HSEsol gives CdS (P63mc) (on the lattice of CdSe) a computed smallest valence-to-conduction band gap at the same k-point of 1.642 eV. In the lab, unstrained CdS (P63mc) shows a band gap of 2.58 eV (at 1.3 K).

HSE06@PBE predicts that Sr2HfSnO6 (P4/mmm) (at 6 GPa) has a computed smallest valence-to-conduction band gap at the same k-point of 5.924 eV.

GGA-PBE predicts that monoclinic TiZr2HfO8 (No. 12) has a computed smallest valence-to-conduction band gap at the same k-point of 2.484 eV.

BLYP gives tetragonal WSnO5 (No. 107) (under an applied pressure of 9 GPa) a computed smallest valence-to-conduction band gap at the same k-point of 1.894 eV.